Computed values

* Pb2InSbO6 (space group P4/mmm): PBEsol (remark: without LO-TO splitting) highest phonon wavenumber at q = 0 (without LO–TO splitting) 729 1/cm
* IKO₃ (space group P1): SevenNet-0 (machine-learned potential) (remark: doubtful) atomic volume 19 Å^3/atom [measured: volume 17.76 Å³/atom (diffraction)]
* HfSe2, sheet, +2.4% uniaxial strain in its plane, at right angles to a shortest lattice vector, other dimensions held: HSE06@PBE ionization potential 5.9 eV
* Co₃Pd (space group C2/m): WC density of states within about 0.2 eV of the Fermi energy 0.997 states/eV per atom, spin polarization around the Fermi energy -71.49 %, maximum local spin moment 1.774 μ_B